LiNbO3-type lithium metatantalate, (0001) biaxial strain, ε = +2.4%; PBEsol; lattice constant a 5.263 Å; lattice constant c 13.59 Å; density 7.212 g/cm³; mean distance to the nearest neighbour 1.962 Å; shortest distance from Li to its first shell of neighbours 2.120 Å; longest distance from Li to its first shell of neighbours 2.304 Å [experimental value: unstrained LiTaO3 (R3c): a = 5.148, c = 13.767 Å (single crystal, single-crystal XRD), density = 7.454 g/cm³]